DFT results

crystal	space group	system	experiment	method	atomic volume [Å³ per atom]
La2Ni3P4	P-4m2	-	-	r2SCAN	16.7
Nb3Rh	Pm-3n	-	volume 16.73 Å³/atom (diffraction)	HSE12+SOC	16.8
Pb2SnSTe2	P3m1, trigonal	pressure: 6 GPa	-	HISS	27.8
Si7C	P-4m2, tetragonal	-	-	PET-OMAD-S (machine-learned potential)	17.2
Rb2WOCl5	I4mm, tetragonal	uniaxial strain ε = -0.75% along [001]	-	r2SCAN	27.0
xenotime-type lutetium orthophosphate	-	pressure: 6 GPa	LuPO4 (I41/amd) at ambient pressure: volume 11.44 Å³/atom (298 K, diffraction)	PET-OMAD-S (machine-learned potential)	11.1
HfTi3Mo2Pt2	I4mm, tetragonal	-	-	HSE06	16.2
HfZrS3Te	P3m1	-0.75% biaxial strain in the (0001) plane	-	rVV10	24.6
In2AlGaTe4	I-42m, tetragonal	-	-	HISS	30.7
K2Li2STe	P4mm, tetragonal	-	-	HSEsol+SOC	24.9
TiSi2C3	P3m1	-	-	PET-OMAD-S (machine-learned potential)	11.2
CsLiCdSe2	I-4m2	-	-	LAK	29.8
wurtzite beryllia	-	+1% equibiaxial strain in (10-10)	unstrained BeO (P63mc): volume 6.90 Å³/atom (diffraction)	LDA	6.8
Zn3InO4	I-42m	-	-	SevenNet-0 (machine-learned potential)	13.8
Pt10InSn	C2/m	-	-	PBEsol	15.7
WTiNb2C4	Pmm2, orthorhombic	-	-	PBEsol	10.9
Fr5CuO2Te	P4/mmm	-1% biaxial strain in the (110) plane	-	HISS	39.1
Sn3InO	Pm-3m, cubic	-2% equibiaxial strain in (001)	-	PBEsol	22.0
Y2Ag2Sn	P2/m, monoclinic	-	-	HISS	23.9
wurtzite indium(III) phosphide	P63mc, hexagonal	-1.5% equibiaxial strain in (10-10)	unstrained InP (F-43m): volume 25.03 Å³/atom (diffraction)	GFN1-xTB (tight binding)	26.3
CoRh2Pt	I-4m2, tetragonal	-	-	SevenNet-0 (machine-learned potential)	13.8
rocksalt calcia	Fm-3m, cubic	-0.8% equibiaxial strain in (111)	unstrained CaO (Fm-3m): volume 13.91 Å³/atom (diffraction)	LDA	12.9
D022 TaPd3	I4/mmm, tetragonal	-	volume 15.01 Å³/atom (diffraction)	PET-OMAD-S (machine-learned potential)	14.9
MnAlF5	Immm, orthorhombic	+2.4% equibiaxial strain in (100)	unstrained MnAlF5 (Cmcm): volume 12.03 Å³/atom (diffraction)	WC	12.8